Computed values

Q: What does r2SCAN give for La₂InAl₂Sb (Imm2) (ε_biax = -3% in the (001) plane, all other strains zero)?
A: The elastic strain energy is 22.17 meV/atom and the average in-plane normal stress (+ tensile, − compressive) is -4.665 GPa.

Task: estimate the CHGNet 0.3.0 (machine-learned potential) result for Au₂BiAsO₈ (C2) (uniaxial strain ε = +3% along [100]).
Answer: atomic volume 17 Å³/atom

Task: estimate the PET-OMat-S (machine-learned potential) result for cubic RbPbBr3 (Pm-3m).
Answer: formation energy per atom -1.4 eV atom⁻¹

Q: What does PET-MAD-S 1.6 (machine-learned potential) give for Sn3Si3C4Ge2 (P3m1)?
A: The lowest zone-center optical phonon frequency (negative if imaginary) is 31.36 cm⁻¹.

Q: What does PBE give for WMoSi₄ (C2/m) (ε_biax = +2.25% in the (001) plane, all other strains zero)?
A: The average nearest-neighbor distance is 2.644 Å, the distance from tungsten to the closest atom in its first coordination shell is 2.650 Å and the maximum first-shell W–neighbour separation r_max is 2.694 Å.

Q: What does PBE+D3(BJ) give for InBNSb (Cm)?
A: The near-Fermi-level density of states (DOS, window half-width ≈ 0.2 eV) is 0.347 states/eV per atom and the average vF is 6.553 10⁵ m/s.

Q: What does rigid-ion Morse (force field) give for rutile SnO₂?
A: The elastic stiffness coefficient c44 is 125.4 GPa, the Voigt-Reuss-Hill Poisson ratio ν_VRH is 0.269, the vL (polycrystal) is 7.277 km/s, the vt (polycrystal) is 4.091 km/s and the θD from elastic constants is 592.5 K.
In experiments on it, the C44 is 103.7 GPa (single crystal), the Poisson's ratio is 0.29 (single crystal, Voigt-Reuss-Hill average of ultrasonic elastic constants), the longitudinal speed of sound is 7.046 km/s (single crystal, Voigt-Reuss-Hill average of ultrasonic elastic constants), the transverse speed of sound is 3.75 km/s (rutile, polycrystal) and the Debye temperature is 554.8 K (rutile, 298 K, from elastic constants, Hill average of measured single-crystal constants).

Task: estimate the MACE-MPA-0 (machine-learned potential) result for a two-dimensional (2D) nanosheet of PbBrI.
Answer: lowest zone-center optical phonon frequency (negative if imaginary) 43.83 cm⁻¹

Task: estimate the REBO (force field) result for a sheet of MoS2 (+1% uniaxial strain along a shortest lattice vector) (remark: without LO-TO splitting).
Answer: highest phonon wavenumber at q = 0 (without LO–TO splitting) 502 cm⁻¹

Task: estimate the MACE-MPA-0 (machine-learned potential) result for Al₂InGaO₆ (P-3m1) (-0.8% equibiaxial strain in (0001)).
Answer: atomic volume 10 Å³/atom

Q: What does PBE give for Ti₂NbPt (Fm-3m) (remark: without LO-TO splitting)?
A: The highest phonon wavenumber at q = 0 (without LO–TO splitting) is 240 cm⁻¹.

Task: estimate the PBE+D3(BJ) result for Mo4S7Se (P3m1) (-1.5% biaxial strain in the (0001) plane).
Answer: elastic strain energy 7.344 meV/atom and average in-plane normal stress (+ tensile, − compressive) -4.360 GPa

Q: What does MACE-MPA-0 (machine-learned potential) give for HfNbTi₂O₈ (Pmmm) (under an applied pressure of 8 GPa)?
A: The atomic volume is 11 Å³/atom.

Q: What does LDA give for a sheet of BiCl3 (+0.8% uniaxial strain in its plane, at right angles to a shortest lattice vector)?
A: The CBM effective mass is 0.68 m0.

Task: estimate the HSEsol result for MoCrO₆ (Pm).
Answer: calculated minimum direct band gap 3.690 eV

Task: estimate the PET-OMat-S (machine-learned potential) result for Ti₂CH (R-3m).
Answer: atomic volume 10 Å³/atom